| compound | case | functional | volume [Å³/atom] | observed |
|---|---|---|---|---|
| La2Zr2O7 pyrochlore | -0.5% [111] uniaxial strain | PET-OMat-S (machine-learned potential) | 14.5 | unstrained La2Zr2O7 (Fd-3m): volume 14.35 Å³/atom (diffraction) |